According to rev-vdW-DF2, ScHf3C2S2 (space group No. 156) has an atomic volume of 14.7 Å³/atom. At the r2SCAN level, CuAl (space group No. 123) shows an atomic volume of 13.0 Å³/atom. Measurements on CuAl (C2/m) find a volume of 14.03 Å³/atom (diffraction). According to r²SCAN+D3(BJ)-ATM, In3AlP3As (space group No. 38) (ε_biax = -2.4% in the (010) plane) has an atomic volume of 24.0 Å³/atom. According to SevenNet-0 (machine-learned potential), MnFe2In (space group Fm-3m) has an atomic volume of 14.4 Å³/atom. At the TM level, ZrNb2N (space group No. 129) shows an atomic volume of 15.3 Å³/atom. At the HSE06 level, LuMo5 (space group No. 123) (uniaxial strain ∥ [100]: +1%) shows an atomic volume of 16.9 Å³/atom. According to r²SCAN+D4, Li4HF3 (space group No. 221) has an atomic volume of 7.9 Å³/atom. According to optB88-vdW, Sr2SSe (space group No. 123) has an atomic volume of 29.4 Å³/atom.